Computed values

GdNaTe2 [R-3m, no. 166] by r2SCAN+rVV10 => calculated band gap 1.51 eV
Cl7Cr2Tl3 [I4/mmm, no. 139] by r2SCAN+U+rVV10 => nearest-neighbour bond length d(Cr–Cl) 2.46 Å, nearest-neighbour bond length d(Tl–Cl) 3.14 Å
AsF6In [R-3, no. 148] by DFT (r2SCAN) => C11 33.6 GPa, C12 12.8 GPa, C13 12.0 GPa, C33 35.2 GPa, C44 3.9 GPa, C14 1.8 GPa
Cu3LiO6Ru2 [C2/m, no. 12] by DFT (r2SCAN) => electron effective mass along a 5.5 m₀, me* along b 5.6 m₀, electron effective mass perpendicular to the ab plane 27 m₀
NbON [Fdd2] by hybrid DFT (HSE06) => calculated band gap 2.16 eV; vs observed: NbON (P21/c): band gap = 2.1 eV (film)
Cu3Ir2Zn3 [Pmmm, no. 47] by DFT (r2SCAN) => C44 127 GPa, C55 132 GPa, C66 9.7 GPa
ZnMnO3 [C2/m] by r2SCAN+U => E_hull 97 meV/atom, theoretical density 5.47 g/cc
RbH2PO2 [Pnma] by r2SCAN shifted to the HSE06 gap => refractive index along the a axis at 589 nm 1.52, real part of the refractive index for E ∥ b at 589 nm 1.57, index of refraction along c at a wavelength of 589 nm 1.55
C9H4N3OSTl [P21/c, no. 14] by hybrid DFT (HSE06) => calculated minimum direct band gap 3.13 eV, calculated Eg (with SOC) 2.87 eV, calculated lowest direct energy gap with spin–orbit effects 3.12 eV
Cl6Cs2Pa [Fm-3m, no. 225] by r2SCAN+rVV10 => average Bader volume of Cs 37.8 Å^3, average Bader volume of Pa 19.1 Å^3, average Bader volume of Cl 33.1 Å^3
Sc2Co3Cu [R-3m] by DFT (r2SCAN) (remark: metallic, and in good metals electrons carry most of the heat) => bulk modulus divided by modulus of rigidity 2.43, longitudinal wave velocity 5.55 km/s, transverse sound velocity 2.86 km/s, mean sound speed 3.20 km/s, Debye temp. 395 K, κL,min 1.1 W m⁻¹ K⁻¹
Ca4N4Ru [P-1, no. 2] by r2SCAN shifted to the HSE06 gap => calculated absorption onset relative to the band gap 0.30 eV, direct absorption edge (α = 10 μm⁻¹) 1.24 eV, absorption coefficient at 589 nm from direct transitions 39 per μm, photovoltaic efficiency limit of a 0.5 μm film from direct optical transitions 22.0 %
C3H5CuN4S [P21/c] by r2SCAN+rVV10 => me* along b 2.6 m₀
GeNbSc [I4/mmm, no. 139] by DFT (r2SCAN) => net magnetization 0.00 μ_B/atom
TlAgNpS3 [Cmcm] by DFT (r2SCAN) => E_hull 0.0 meV/atom, cohesion energy 4.18 eV/atom, theoretical density 7.14 g/cc, E_form (SOC) -1.115 eV/atom
BaN4ZnZr2 [Cmcm, no. 63] by DFT (r2SCAN) => average Ba Bader charge 1.39 e, average Zn Bader charge 0.97 e, average Zr Bader charge 2.33 e, average N Bader charge -1.76 e
SSe3Si2 [Cm, no. 8] by r2SCAN+rVV10 => energy spacing of the two uppermost valence bands 0.67 eV
CaYMgZn [P4mm] by DFT (r2SCAN) => bandwidth of hyperbolic dispersion 0.00 eV, mean interband ε″ (800–2500 nm) 32
MnS6Sn3 [P21/m, no. 11] by hybrid DFT (HSE06) => calculated minimum direct band gap 1.27 eV, calculated Eg (with SOC) 1.21 eV
BaPd3Au9 [C2/m] by DFT (r2SCAN) => average Bader volume of Ba 22.9 Å^3, average Bader volume of Pd 16.0 Å^3, average Bader volume of Au 19.6 Å^3
LaZn2 [P63/mmc, no. 194] by DFT (r2SCAN) => real part ε1 of the complex permittivity for 633 nm light -13, absorptive part ε2 of the complex permittivity for 633 nm light 33
CoO5PZn [P-1, no. 2] by r2SCAN+U => log-log slope of magnetic moment versus volume 0.15, modulus of hydrostatic compression 112 GPa
Br4IRb5 [Immm, no. 71] by r2SCAN+rVV10 => average Bader volume of Rb 30.0 Å^3, average Bader volume of I 60.8 Å^3, average Bader volume of Br 49.8 Å^3
Ba3Ir4Ga4 [I-43m] by DFT (r2SCAN) => Ba 5d contribution to N(EF) in states per eV per Ba atom 0.56, Ir 5d contribution to N(EF) in states per eV per Ir atom 0.93, Ga 4s contribution to N(EF) in states per eV per Ga atom 0.13, Ga 4p contribution to N(EF) in states per eV per Ga atom 0.55